Benchmark for PbSb2O6-type MnSb2O6

Curie-Weiss temperature: calculated: r²SCAN+U -19 K | measured: -17 K (metastable trigonal P31m, approximate, fit over 200-300 K, Curie-Weiss fit)
Lattice constant c: calculated: DFT-r2SCAN 4.639 Å; DFT-HSE06 4.687 Å | measured: 4.663 Å (298 K, diffraction)
Net moment: calculated: HISS 0.556 μB/atom; HSEsol 0.556 μB/atom; r²SCAN+U 0 μB/atom; DFT-r2SCAN 0 μB/atom; SCAN 0.556 μB/atom; DFT (LDA) 0.555 μB/atom; r²SCAN+SOC 0.555 μB/atom; rMS-RPBEl 0.556 μB/atom; r²SCAN+rVV10 0 μB/atom; LDA+U 0.556 μB/atom; DFT-HSE06 0.556 μB/atom; DFT-PBEsol 0.555 μB/atom; DFT-PBE 0 μB/atom; r²SCANh 0 μB/atom | measured: 0.5444 μB (saturation moment per atom, powder, in a saturating field, 2.4 K, pulsed-field magnetisation up to 25 T)